First-principles data

Calculations on Sn3SeTe2 (P-3m1) with AM05 (remark: without LO-TO splitting) yield a highest Γ-point phonon frequency of 144 cm-1.
Calculations on Al1 In1 S8 W2 (#12) (C2/m atomic arrangement with 0% mixed pairs) with HSE yield a formation energy of -0.5 eV atom⁻¹.
Calculations on Cu4 Nb1 Ti4 W3 (#25) with MACE-MPA-0 (machine-learned potential) yield a configurational energy (I4mm ordering taken as zero) of -0.693 meV/atom.
With MACE-MPA-0 (machine-learned potential), we obtain for Sc2FeZn4Ge2 (I4/mmm) (on the lattice of Sc2FeAl4Ge2) a K$_{0}$ of 99 GPa.
With GGA-PBEsol, we obtain for Cr2 La1 Si2 (#139) (uniaxially strained by -0.8% along [110]) a unit-cell edge length a of 4.003 Å, a cell length c of 10.70 Å, a mass per unit volume of 5.790 g/cm^3, an average nearest-neighbor distance of 2.570 Å, a shortest La–X distance (X in the first shell) of 3.097 Å and a maximum first-shell La–neighbour separation r$_{max}$ of 3.342 Å.
With MACE-MPA-0 (machine-learned potential), we obtain for Al1 Cu1 Rh2 (#10) a K$_{0}$ of 181 GPa.
With LDA, we obtain for C6H2B2Cl2O4 (P-1) (at 1 GPa) (remark: doubtful) a hole conductivity effective mass (directional harmonic mean) of 1.400 m_0.
Calculations on cesium hexafluorohafnate (#225) with SevenNet-0 (machine-learned potential) yield a V/N of 23 Å^3/atom. When Cs2HfF6 (P-3m1) is measured, the volume is 19.65 Å³/atom (diffraction).
Calculations on HfPo (F-43m) with r²SCAN yield a V/N of 36 Å^3/atom. When HfPo (P63/mmc) is measured, the volume is 23.95 Å³/atom (diffraction).
With GGA-PBEsol, we obtain for SnGe2Si13 (P-42m) (remark: without LO-TO splitting) a highest Γ-point phonon frequency of 488 cm-1.
Calculations on bornhardtite (tricobalt tetraselenide) with r²SCAN yield a VRH Poisson's ratio of 0.345, a polycrystalline P-wave velocity of 4.908 km s⁻¹, a v$_{t}$ (polycrystal) of 2.390 km s⁻¹ and a θ$_{D}$ from the mean sound velocity of 312.4 K.
Calculations on Ir1 Lu3 O1 (#167) with OFR2 yield an electronic DOS in a window of about ±0.2 eV centered on the Fermi energy of 0.866 states/eV per atom.
Calculations on Cr1 Mn8 Ta6 V1 (#139) with PET-OMat-S (machine-learned potential) (remark: without LO-TO splitting) yield a highest Γ-point phonon frequency of 316 cm-1.
Calculations on RbKC2 (Cc) with r²SCAN yield a V/N of 28 Å^3/atom.
With GGA-PBEsol, we obtain for tantalum hemicarbide (#140) a mass per unit volume of 16.24 g/cm^3, an average nearest-neighbor distance of 2.392 Å, a unit-cell edge length a of 5.497 Å, a cell length c of 5.061 Å and an average of the 4 shortest interatomic distances from the Ta site of 2.392 Å. Experimentally, Ta2C (Mo2C type, P-3m1) has a density of 15.05 g/cm³ (x-ray).
With MS2, we obtain for Au1 Cs2 H5 (#107) ((001)-plane biaxial strain: -3%) a conduction-band effective mass of 0.73 m_0.
With GGA-PBEsol, we obtain for alpha-Ta$_{3}$Ge (keeping the Ta$_{3}$Si lattice) a K$_{0}$ of 236 GPa.
With HSE, we obtain for Bi3 Cd4 Cs1 (#123) (uniaxially strained by +1.2% along [110]) a calculated bandgap of 0.0 eV.
With mBEEF, we obtain for WRu2Pt (Amm2) a V/N of 14 Å^3/atom.
With r2SCAN+SOC, we obtain for Cu1 Hf2 Ir1 Ti2 (#123) ((001)-plane biaxial strain: -2.4%) a calculated bandgap of 0.0 eV.
With PBE0@PBE, we obtain for gallium phosphide (#166) (strained +3% in shear between [11$\bar{2}$0] and [1$\bar{1}$00]) a calculated bandgap of 1.9 eV. Measurements on unstrained GaP (phase not stated) find a band gap of 2.24 eV (indirect, approximate).
Calculations on Mo5 Nb2 (#12) with MACE-MPA-0 (machine-learned potential) yield a lowest zone-center optical phonon frequency (negative if imaginary) of 128.5 cm-1.
Calculations on tellurium trioxide (#167) (-2.4% [0001] uniaxial strain, lateral dimensions fixed) with HSE yield a calculated bandgap of 3.3 eV. Experimentally, unstrained TeO3 (R-3c) has an optical gap of 3.1 eV (at an unstated temperature, by diffuse reflectance).
Calculations on Ge3 Se1 Te2 (#156) with vdW-DF-C09 yield a G$_{VRH}$ of 35.07 GPa, a Young's modulus E in the Hill approximation of 86.41 GPa, a stiffness matrix element C11 of 114.7 GPa, a stiffness matrix element C12 of 29.41 GPa and a stiffness matrix element C13 of 35.06 GPa.